Compound	Space group	Case	expt.	Functional	Remark	Result
NaHg2LaP2	P-3m1	-	-	AM05	-	computed band gap 0.00 eV
orthorhombic yttrium niobium oxide (Y₃NbO₇)	Pnma, no. 62	-	-	MACE-MPA-0+D3(BJ) (machine-learned potential)	without LO-TO splitting	top optical phonon 858 cm-1
trigonal lithium actinium arsenide (Li₃AcAs₂)	P3̄m1, no. 164	-	-	HSE06	-	mean electron mass 0.31 m_e
WMo4Al3	I4/mcm	on the lattice of WMo4Si3	-	PBEsol	-	density of states within about 0.4 eV of the Fermi level 0.529 states/eV per atom
tetragonal barium molybdenum oxide (BaMo₂O₄)	I4₁/amd, no. 141	-	-	PBEsol+DMFT	-	largest lasting moment of a d shell in the paramagnet 2.695 μB; largest instantaneous moment of a d shell 2.883 μB
tetragonal zinc cadmium telluride (ZnCdTe₂)	P4̄m2, no. 115	-1.5% uniaxial strain along [110]	-	r²SCAN	-	volume 31.7 Å³/atom
triclinic C₁₄H₄S₁₂	P1̄, no. 2	-2% biaxial strain in the (001) plane	-	r2SCAN+D3(BJ)	-	computed band gap 1.15 eV
rhombohedral Zn₅Cd₂S₄Se₃	R3m, no. 160	-	-	HSE06	-	computed band gap 1.86 eV
tetragonal intermetallic WCo₃	P4/mmm, no. 123	-	-	LDA	doubtful: it includes the strain energy of another functional's geometry	energy of formation 0.07 eV/atom
trigonal copper hafnium titanium arsenide (Cu₆Hf₂TiAs₆)	P3̄1m, no. 162	-	-	PET-MAD-S 1.6 (machine-learned potential)	without LO-TO splitting	top optical phonon 254 cm-1
tetragonal Cd₃Hg₂S₄Se	I4̄m2, no. 119	-	-	LDA	-	computed smallest direct gap 0.251 eV
monoclinic C₁₁H₇N	P2₁, no. 4	+2.25% biaxial strain in the (001) plane	unstrained C11H7N (P21): volume = 10.20 Å³/atom (100 K, diffraction)	PET-MAD-S 1.6+D3(BJ) (machine-learned potential)	-	volume 10.4 Å³/atom
orthorhombic intermetallic PtCu₃	Pmm2, no. 25	-2% uniaxial strain along [010]	-	optB88-vdW	-	density of states within about 0.2 eV of the Fermi level 0.319 states/eV per atom; mean Fermi velocity 6.501 10⁵ m/s
3R-GaSe	-	-	GaSe (P63/mmc): volume = 24.24 Å³/atom (diffraction)	rev-vdW-DF2	-	volume 24.9 Å³/atom
pyrochlore-type In₂Si₂O₇	-	at 15 GPa	In2Si2O7 (C2/m) at ambient pressure: volume = 11.89 Å³/atom (300 K, diffraction)	HSE06	-	volume 9.0 Å³/atom
Ti3AuIn2	P4/mmm	-3% biaxial strain in the (001) plane	-	WC	-	density of states within about 0.2 eV of the Fermi level 1.016 states/eV per atom
NiAu2	Cmmm	-	-	r²SCAN	-	computed band gap 0.00 eV
tetragonal Sn₂GeSiN₄	I4̄, no. 82	on the lattice of Zn2GeSiN4	-	r²SCAN	-	mean distance to the nearest neighbour 1.795 Å; mean distance from the Sn site to its 4 nearest neighbours 2.203 Å
monoclinic intermetallic FeCo₄Ni₈	C2/m, no. 12	-	-	PBEsol	-	volume 10.5 Å³/atom
CrAs2	Pa-3	-	-	rSCAN	doubtful: it includes the strain energy of another functional's geometry	energy of formation -0.07 eV/atom
triclinic C₁₈H₁₂ClN₃O₃	P1̄, no. 2	-	-	r2SCAN+D3(BJ)-ATM	-	energy of formation -0.15 eV/atom
orthorhombic hafnium titanium oxide (HfTiO₄)	Cmmm, no. 65	-	HfTiO4 (orthorhombic, Pbcn): optical gap = 3.42 eV (film, annealed, indirect allowed transition, XPS Hf:Ti 0.38:0.62, optical absorption)	DD-RSH-CAM	-	computed band gap 4.69 eV
monoclinic C₁₂H₄Br₄O₂	P2₁/c, no. 14	at 6 GPa	-	r2SCAN+D3(BJ)	-	lowest optical phonon at the zone centre (negative if imaginary) 52.15 cm⁻¹
SnSiO4	Cmmm	-	-	PBEsol	-	energy of formation -2.17 eV/atom